Simulation summary

Pt₃S₂Se₄ (Cm, monoclinic), uniaxial strain ∥ [001]: +2% by DFT (LDA) → electronic density of states near the Fermi level (within about 0.2 eV) 0.198 states/eV per atom, E_strain 1.526 meV per atom, uniaxial tensile stress (negative in compression) 1.455 GPa
PbSiGe2 (P3m1), -2% biaxial strain in the (11-20) plane by DFT (PBE) → volume per atom 26.8 Å3/atom
Zr₄InAlC₂ (P6̄m2, hexagonal) by PET-OMat-S (machine-learned potential) → bulk elastic modulus 113 GPa
MnCl2 (C2/m), -1% biaxial strain in the (001) plane by hybrid DFT (HSE06) → computed energy band gap 4.79 eV
Ge₂Si₃ (R3̄m, rhombohedral), under biaxial strain of +3% in the (112̄0) plane by GFN1-xTB (tight binding) → E_strain 18.85 meV per atom, average of the two in-plane principal stresses (tension taken as positive) 4.203 GPa
cubic perovskite PbHfO₃ by DFT (PBEsol) → m_e* 0.26 m_0
Rb₄HfSe₄ (P4̄3m, cubic) by DFT (PBEsol) (remark: without LO-TO splitting) → maximum zone-center phonon frequency (no LO-TO splitting) 235 cm^-1
HfZrS₄ (I4̄m2, tetragonal) by SevenNet-0+D3(BJ) (machine-learned potential) → volume per atom 22.3 Å3/atom
Al₄PAsSb₂ (Cm, monoclinic), keeping the Ga₄PAsSb₂ lattice by DFT (PBEsol) (remark: doubtful) → harmonic mean of the directional hole effective masses 0.230 m_0
CoPt₂Cu₂ (R3m, rhombohedral) by WC → magnetic moment 0.39 Bohr magnetons per atom
RbLiSe (F4̄3m, cubic) by DFT (r2SCAN) → ε(0) 14.1
Ga₃InN₄ (I4/mmm, tetragonal) by PET-OMAD-S (machine-learned potential) → bulk elastic modulus 208 GPa
SiGe (P3m1, trigonal), under biaxial strain of -1.5% in the (112̄0) plane by Tersoff (force field) → volume per atom 20.8 Å3/atom
Sb2S3, sheet, +0.8% uniaxial strain along a shortest lattice vector by HSE06@PBE → ionization potential (IP) 6.23 eV
14H-SiC (P3m1, trigonal), under biaxial strain of -3% in the (101̄0) plane by DFT (PBEsol) → cell parameter along the c axis 34.25 angstrom, ρ 3.365 g/cm³, mean nearest-neighbour distance 1.850 angstrom, minimum first-shell coordination distance d_min of Si 1.848 angstrom, maximum distance from Si to its first-shell neighbors 1.879 angstrom, ε_zz (z normal to the (101̄0) plane) 1.195 %; vs measured: unstrained SiC (P3m1): a = 3.08, c = 35.277 Å (diffraction); unstrained SiC (phase not stated): density = 3.2 g/cm³ (fiber)
SiSn (I4̄m2, tetragonal), pressure: 2 GPa by DFT (LDA) → volume per atom 20.5 Å3/atom
PtS₂ (P6₃mc, hexagonal) by GW (G0W0@PBE) → computed smallest direct gap 1.551 eV
Sb2Se2Te, sheet, +3% biaxial strain in its plane by HSE06@PBE → computed smallest direct gap 1.398 eV
Mg₂Cd₂I₅Cl₃, two-dimensional (2D) nanosheet by hybrid DFT (HSE06) → EA 3.52 eV
MnNiP2 (P-3m1) by PET-OMat-S (machine-learned potential) → bulk elastic modulus 148 GPa
ZB GaAs, uniaxial strain ∥ [001]: -2% by DFT (PBE) → E_strain 2.200 meV per atom, uniaxial tensile stress (negative in compression) -1.427 GPa
Hf₂SnSiO₈ (Pmmm, orthorhombic) by SevenNet-0 (machine-learned potential) → bulk elastic modulus 223 GPa
WC (P63mc) by DFT (PBE) (remark: doubtful: it includes the strain energy of another functional's geometry) → formation energy from the elements 0.42 eV/atom; vs measured: WC (simple hexagonal metal sublattice, P-6m2): formation enthalpy = -41 kJ/mol (298 K)
TiMoTe4 (P-6m2), +2.4% biaxial strain in the (0001) plane by rVV10 → ε_zz (z normal to the (0001) plane) -1.548 %
HfZrS₂Se₂ (P1, triclinic), P1 atomic arrangement with 50% mixed pairs by DFT (PBEsol) → volume per atom 29.9 Å3/atom
AgScF₄ (R3̄m, rhombohedral) by DFT (PBE) → bulk elastic modulus 83 GPa
Ga₂AlP₃ (P3m1, trigonal) by GW (G0W0@PBE) → computed energy band gap 2.21 eV
MnCoB2 (I-4m2) by SevenNet-l3i5 (machine-learned potential) → elastic modulus C44 92.04 GPa
Pb₂BiPS₆ (C2/m, monoclinic) by PET-MAD-S 1.6 (machine-learned potential) → formation energy from the elements -0.25 eV/atom
Gd2NiAlO6 (P4/mmm), at 4.5 GPa by DFT (PBE) → length of lattice vector a 3.738 angstrom, cell parameter along the c axis 7.403 angstrom, ρ 7.966 g/cm³, mean nearest-neighbour distance 2.010 angstrom, mean Gd-site bond distance (CN = 12) 2.635 angstrom
Rb₂TaNbO₆ (P4/mmm, tetragonal) by DFT (PBE) (remark: doubtful: it includes the strain energy of another functional's geometry) → formation energy from the elements -2.46 eV/atom
Ba₃LaAs₂ (Immm, orthorhombic) by MACE-MPA-0 (machine-learned potential) → volume per atom 35.9 Å3/atom